Calculated properties

With DFT (PBEsol), we obtain for Ca2AuZn3 in R-3m, #166 (remark: without LO-TO splitting) a highest zone-center phonon of 206 cm-1. Calculations on YCuSn in P6_3mc, #186 (on the lattice of ZrCuSn) with PET-OMAD-S (machine-learned potential) (remark: without LO-TO splitting) yield a highest zone-center phonon of 236 cm-1. Calculations on Nb2Ni4Al3Ge3 in I4/mmm (at 5 GPa) with r2SCAN meta-GGA (remark: without LO-TO splitting) yield a highest zone-center phonon of 350 cm-1. Calculations on Nb6InSn in Pm-3, #200 with DFT (PBEsol) (remark: without LO-TO splitting) yield a highest zone-center phonon of 202 cm-1. With PET-MAD-S 1.6 (machine-learned potential), we obtain for VW2N3 in R32, #155 (remark: without LO-TO splitting) a highest zone-center phonon of 555 cm-1. Calculations on LaAg2Al2 in I4/mmm (at 6 GPa) with DFT (PBEsol) (remark: without LO-TO splitting) yield a highest zone-center phonon of 385 cm-1. Calculations on Pb2Zn3S2Se3 in R3m, #160 with r2SCAN meta-GGA (remark: without LO-TO splitting) yield a highest zone-center phonon of 307 cm-1. Calculations on Pd5Cu in P4/mmm with r2SCAN meta-GGA (remark: without LO-TO splitting) yield a highest zone-center phonon of 230 cm-1. Calculations on RaGa2Br6 in R3 with r²SCAN+D3(BJ) (remark: without LO-TO splitting) yield a highest zone-center phonon of 306 cm-1. Calculations on SrFeCoSi2 in I-4m2, #119 (+0.75% biaxial strain in the (001) plane) with HSE06 hybrid DFT (remark: without LO-TO splitting) yield a highest zone-center phonon of 426 cm-1. With r2SCAN meta-GGA, we obtain for B3PAsSb in P3m1, #156 (at 2 GPa) (remark: without LO-TO splitting) a highest zone-center phonon of 794 cm-1. With DFT (PBEsol), we obtain for NiAs-type MgSe (remark: without LO-TO splitting) a highest zone-center phonon of 368 cm-1. With r2SCAN meta-GGA, we obtain for L10 NiFe in P4/mmm (+0.5% biaxial strain in the (110) plane) (remark: without LO-TO splitting) a highest zone-center phonon of 304 cm-1. With DFT (PBEsol), we obtain for half-Heusler HfPtGe (at 10 GPa) (remark: without LO-TO splitting) a highest zone-center phonon of 203 cm-1. Calculations on InGa3P3As in Amm2, #38 (-0.5% uniaxial strain along [001]) with HSE06 hybrid DFT (remark: without LO-TO splitting) yield a highest zone-center phonon of 366 cm-1. Calculations on TaMn2 in I4/mmm, #139 with PET-OMat-S (machine-learned potential) (remark: without LO-TO splitting) yield a highest zone-center phonon of 244 cm-1. Calculations on CuGaI4 in I-4 with DFT (PBEsol) (remark: without LO-TO splitting) yield a highest zone-center phonon of 210 cm-1. With rigid-ion Morse (force field), we obtain for CaZrTi2O7 in C2, #5 (remark: doubtful: it relaxed to a cell whose proportions differ from the given one's by over 8%; without LO-TO splitting) a highest zone-center phonon of 898 cm-1. Calculations on 15R-SiC in R3m (+0.8% biaxial strain in the (11-20) plane) with DFT (PBEsol) (remark: without LO-TO splitting) yield a highest zone-center phonon of 907 cm-1. Experimentally, unstrained SiC (15R, R3m) has a highest zone-centre phonon of 965 cm⁻¹ (Raman). With HSE06 hybrid DFT, we obtain for HfO2 in P42/nmc (remark: without LO-TO splitting) a highest zone-center phonon of 676 cm-1. In the lab, HfO2 (P21/c) shows a highest zone-centre phonon of 773 cm⁻¹ (Raman scattering). Calculations on Rb2TeO3 in P321 (-1.5% biaxial strain in the (0001) plane) with r2SCAN meta-GGA (remark: without LO-TO splitting) yield a highest zone-center phonon of 775 cm-1. Calculations on CdZn3O4 in R3m (-2.4% biaxial strain in the (11-20) plane, other dimensions held) with SevenNet-l3i5 (machine-learned potential) (remark: without LO-TO splitting) yield a highest zone-center phonon of 585 cm-1. Calculations on YAgNiB2C in I-4m2, #119 with SevenNet-l3i5 (machine-learned potential) (remark: without LO-TO splitting) yield a highest zone-center phonon of 1400 cm-1. With HSE06 hybrid DFT, we obtain for RbTlBa2Cl6 in R3 (remark: without LO-TO splitting) a highest zone-center phonon of 207 cm-1.